First-principles data

At the r2SCAN+SOC level, B5N3PAs (space group Imm2) shows a theoretical widest gap near the Fermi level of 0.697 eV and a theoretical gap between filled and empty levels of 0.697 eV.
According to r2SCAN meta-GGA, the (110) surface plane of Pt4Ru5 (space group I4/mmm, No. 139) (11.5 Å thick layer) has a work function of 5.22 eV.
According to HSE06 hybrid DFT, Se(As) (site 1 of 3) in Al6GaAs7 (space group R3, No. 146) (1 of 28 replaced) (remark: doubtful: it includes the strain energy of another functional's geometry) has a substitution energy of 0.77 eV.
According to r2SCAN meta-GGA, In3PtPd2U3 (space group P-6, No. 174) has a formation energy of -0.59 eV/atom.
According to vdW-DF-C09, neutral V(Sn) (site 2 of 2) in Sn3Zr2Se10 (space group C2/m, No. 12) (30-atom supercell, referenced to the pure elements) (remark: doubtful: it includes the strain energy of another functional's geometry) has a formation energy of 3.04 eV.
At the r2SCAN+D3(BJ) level, the (100) surface plane of ZnHgCdS3 (space group P2_1, No. 4) (12.0 Å thick layer) shows an ionization potential of 6.09 eV.
At the HSE06 hybrid DFT level, the (001) surface plane of PtSrH4 (space group Immm, No. 71) (14.0 Å thick layer) shows a distance between the film's outermost nuclei of 13.04 Å and a shortest distance between two atoms of 1.635 Å.
At the GGA-PBEsol level, a (10-10)-oriented film of Zr2ScN3 (~11 Å thick ({211} of the parent cubic lattice), outermost N replaced by O) shows a mean distance to the nearest neighbour of 2.166 Å, a height between the outermost atoms of 9.848 Å and a distance from a replaced site to the nearest atom of the rest of the film of 2.011 Å.
At the GGA-PBEsol level, C(N) (next to 1 Hf and 5 Zr) in ordered Hf0.5Zr1.5N (space group Amm2, No. 38) (1 of 8 replaced) shows a density of states within about 0.4 eV of the Fermi level of 0.519 states/eV per atom.
At the r2SCAN meta-GGA level, Ga substituting for B in LaNi4B (space group P6/mmm) (1 in 6) shows a lattice constant a of 5.094 Å, a lattice constant c of 7.058 Å, a mean distance from the doped site to its 6 nearest neighbours of 2.285 Å and a change in volume per atom of 2.650 %.
At the DFT-LDA level, ordered SrPb2Te1.5Se1.5 (space group C2/m, No. 12) (remark: doubtful: it includes the strain energy of another functional's geometry) shows an energy of mixing from SrPb2Te3 and SrPb2Se3 in the P-3m1 structure of 22.37 meV/atom.
At the r2SCAN meta-GGA level, the (100) surface plane of GaIn2Te3 (space group C2/m, No. 12) (6.4 Å thick layer) shows a mean distance to the nearest neighbour of 2.911 Å, a distance between the film's outermost nuclei of 4.615 Å and a shortest distance between two atoms of 2.780 Å.
At the AM05 level, a neutral Al-on-Ni antisite (13-fold site) in RuPtNi2Al2 (space group P4mm) (24-atom cell) shows a density of states within about 0.4 eV of the Fermi level of 0.772 states/eV per atom.
At the HSEsol level, the (100) surface plane of CoLuH3 (space group Cmcm, No. 63) (5.3 Å thick layer) shows a theoretical band gap of 0.00 eV.
At the HSE06 hybrid DFT level, VZnO3 (space group Cmcm, No. 63) (remark: doubtful) shows a theoretical widest gap near the Fermi level of 3.877 eV.
According to DFT-LDA, GaFeMnMo (space group F-43m, No. 216) has a density of states within about 0.2 eV of the Fermi level of 0.317 states/eV per atom and a mean Fermi velocity of 2.650 10⁵ m/s.
At the HISS level, the (11-20) surface plane of Cr4V3 (space group R3m, No. 160) (4.0 Å thick layer) shows a density of states within about 0.2 eV of the Fermi level of 0.730 states/eV per atom.
At the HSE06 hybrid DFT level, Sn(Hf) (site 1 of 2) in ordered Sr0.75Ca0.25HfO3 (space group Pm, No. 6) (1 of 8 replaced) shows a theoretical widest gap near the Fermi level of 6.088 eV and a theoretical gap between filled and empty levels of 6.088 eV.
At the HSE06 hybrid DFT level, Pb substituting for As (site 2 of 3) in Sr2PtCu3As4 (space group P-4m2) (12.5% Pb) shows a density of states within about 0.4 eV of the Fermi level of 0.276 states/eV per atom.
At the SG4 level, Ga4Ru4Ba3 (space group I-43m, No. 217) shows a Poisson's ratio (Hill average) of 0.328.
Experimentally, undoped SrTiO3 (Pm-3m) has a band gap of 3.2 eV (powder, photoelectrochemical photocurrent spectrum). According to HSE06 hybrid DFT, Zn(Ti) in cubic STO (space group Pm-3m, No. 221) (1 of 8 replaced) (remark: doubtful: the moment doesn't fit the electron count, so bands are partly filled on this k-mesh) has a theoretical widest gap near the Fermi level of 2.906 eV, a theoretical gap between filled and empty levels of 0.000 eV, a net spin moment of the cell of 0.749 μB and a largest spin moment on one atom of 0.070 μB.
According to r2SCAN+SOC, Pb(Al) (site 4 of 5) in Al7AgLa2 (space group P4mm, No. 99) (1 of 28 replaced) has a density of states within about 0.4 eV of the Fermi level of 0.366 states/eV per atom.
At the vdW-DF3-opt2 level, SnTiScNaO6 (space group R3, No. 146) (remark: doubtful: it includes the strain energy of another functional's geometry) shows an energy of mixing from NaScTi2O6 and NaScSn2O6 in the R3 structure of -1.504 meV/atom.
As measured, GaSe (two tetralayers, P-6m2) has a band gap of 3.0 eV (few layers, film, 2 layers, 77 K, STS). According to r2SCAN+rVV10, a two-dimensional crystal of γ′-gallium(II) selenide (1L nanosheet) has a theoretical band gap of 2.39 eV.
At the r2SCAN meta-GGA level, neutral V(Y) (next to 3 S and 3 Se) in Y8CSe3S4 (space group R-3m, No. 166) (simulation box of 32 atoms) shows a mean outward shift of the defect site's first shell of neighbours of -0.018 Å and a largest shift of a host atom of 0.073 Å.
According to r2SCAN meta-GGA, Pb3SnMgSe5 (space group Cm, No. 8) has an electron effective mass of 0.22 m_e.
At the rev-vdW-DF2 level, a neutral Pt-on-S antisite in HfPtS2Se2 (space group P-3m1) (24-atom cell, from the pure elements) shows a formation energy of 1.99 eV.
According to TPSS, KLaZrSnO6 (space group I-4) (remark: doubtful: it includes the strain energy of another functional's geometry) has a formation energy of -2.71 eV/atom.
According to r2SCAN+rVV10, the (001) surface plane of ScSe2 (space group C2/m, No. 12) (10.4 Å thick layer) has a surface energy of 0.48 J/m2.
At the HSE12 level, the (001) surface of Y6CoCu5 (space group Immm) (21.6 Å film) shows a theoretical band gap of 0.00 eV.
Experimentally, Mg2GeO4 (Pnma) has a bulk modulus of 124.6 GPa (powder, synchrotron XRD in a diamond-anvil cell). At the rigid-ion Morse (force field) level, Mg2GeO4 (space group R-3) shows a bulk modulus of 105 GPa.
According to MS-PBEl, the (11-20) surface of GeSi6C (space group R3m) (5.5 Å film) has a work function of 4.98 eV.